Within r2SCAN+rVV10, InAlSb2 (space group P-4m2) (remark: without LO-TO splitting) is found to have a top optical phonon of 314 cm-1.
Within r²SCAN, Na4Ga3Si3O12Br (space group P-43n) (remark: without LO-TO splitting) is found to have a top optical phonon of 1055 cm-1.
Mn4Nb2O9 (space group P-3c1) was studied in r2SCAN+U (remark: without LO-TO splitting), where its top optical phonon equals 757 cm-1. When Mn4Nb2O9 (P-3c1) is measured, the highest zone-centre phonon is 773 cm⁻¹ (polycrystal, 295 K, Raman).
LaBi5O9 (space group Cm) was studied in r²SCAN (remark: has imaginary modes; without LO-TO splitting), where its top optical phonon equals 620 cm-1.
Cu2SnSe2S (space group Cmc21) was studied in r²SCAN (remark: without LO-TO splitting), where its top optical phonon equals 286 cm-1.
Within r2SCAN+rVV10, SrBi2Se4 (space group R-3m) (remark: without LO-TO splitting) is found to have a top optical phonon of 180 cm-1.
Within r2SCAN+rVV10, Ga2AlAsTe3 (space group Cm) (remark: without LO-TO splitting) is found to have a top optical phonon of 367 cm-1.
Within r²SCAN, Al5C3N (space group P63mc) (remark: without LO-TO splitting) is found to have a top optical phonon of 893 cm-1. As measured, Al5C3N (P63mc) has a highest zone-centre phonon of 855 cm⁻¹ (powder, Raman backscattering).
SrCuO2 (space group Cmcm) was studied in PBEsol+U (remark: without LO-TO splitting), where its top optical phonon equals 565 cm-1. As measured, SrCuO2 (Cmcm) has a highest zone-centre phonon of 580 cm⁻¹ (single crystal, polarized far-infrared reflectivity fit).
copper thiophosphate (Cu3PS4) (space group I-42m) was studied in r²SCAN (remark: without LO-TO splitting), where its top optical phonon equals 464 cm-1. Experiment gives Cu3PS4 (Pmn21) a highest zone-centre phonon of 539 cm⁻¹ (298 K, A' mode, IR and Raman).
platinum disulfide (PtS2) (space group P63mc) was studied in r2SCAN+rVV10 (remark: without LO-TO splitting), where its top optical phonon equals 346 cm-1. Measurements on PtS2 (P-3m1) find a highest zone-centre phonon of 343 cm⁻¹ (film, Raman).
Within r2SCAN+U, α-MnB2O4 (remark: without LO-TO splitting) is found to have a top optical phonon of 1181 cm-1.
LiH2C5O4 (space group P-1) was studied in r²SCAN (remark: without LO-TO splitting), where its top optical phonon equals 3212 cm-1.
Cu2MoSe4 (space group I-42m) was studied in r2SCAN+rVV10 (remark: without LO-TO splitting), where its top optical phonon equals 337 cm-1.
Within r2SCAN+rVV10, K2SnSe3 (space group P-1) (remark: without LO-TO splitting) is found to have a top optical phonon of 269 cm-1.
Within r²SCAN, Na2SnTeO6 (space group P21/c) (remark: without LO-TO splitting) is found to have a top optical phonon of 806 cm-1.
AgBi2S3Cl (space group P21/m) was studied in r²SCAN (remark: without LO-TO splitting), where its top optical phonon equals 302 cm-1.
Within r²SCAN, SrPdO3 (space group P63mc) (remark: has imaginary modes; without LO-TO splitting) is found to have a top optical phonon of 632 cm-1.
ZnGa2GeN4 (space group I-42m) was studied in r²SCAN (remark: without LO-TO splitting), where its top optical phonon equals 734 cm-1.
V2F7 (space group C2/c) was studied in r2SCAN+U (remark: without LO-TO splitting), where its top optical phonon equals 774 cm-1.
AgRuF5 (space group C2/c) was studied in r²SCAN (remark: without LO-TO splitting), where its top optical phonon equals 598 cm-1.
Within r2SCAN+U+rVV10, In2TiF6 (space group C2/m) (remark: has imaginary modes; without LO-TO splitting) is found to have a top optical phonon of 594 cm-1.
Rb2C6O4Br2·2H2O (space group P21/c) was studied in r2SCAN+rVV10 (remark: without LO-TO splitting), where its top optical phonon equals 3644 cm-1.
Ca2AlF8 (space group C2/m) was studied in r²SCAN (remark: without LO-TO splitting), where its top optical phonon equals 624 cm-1.
SrNi2Ge2 (space group I4/mmm) was studied in r²SCAN (remark: without LO-TO splitting), where its top optical phonon equals 250 cm-1.
thallium jarosite (TlFe3(SO4)2(OH)6) was studied in r2SCAN+U (remark: without LO-TO splitting), where its top optical phonon equals 3626 cm-1.
Within r²SCAN, Sr2B5O9(OH)·H2O (space group P1) (remark: without LO-TO splitting) is found to have a top optical phonon of 3803 cm-1.
CaGa2As2O7 (space group R32) was studied in r²SCAN (remark: without LO-TO splitting), where its top optical phonon equals 951 cm-1.
Within r²SCAN, RbNaMgP2O7 (space group Cmc21) (remark: has imaginary modes; without LO-TO splitting) is found to have a top optical phonon of 1232 cm-1.
MgBeSi2P4 (space group I-4) was studied in r²SCAN (remark: without LO-TO splitting), where its top optical phonon equals 519 cm-1.
Within r²SCAN, AlV3O9 (space group C2/c) (remark: without LO-TO splitting) is found to have a top optical phonon of 1052 cm-1.
Within r2SCAN+U, MnSb2O6Te (space group C2/c) (remark: has imaginary modes; without LO-TO splitting) is found to have a top optical phonon of 679 cm-1.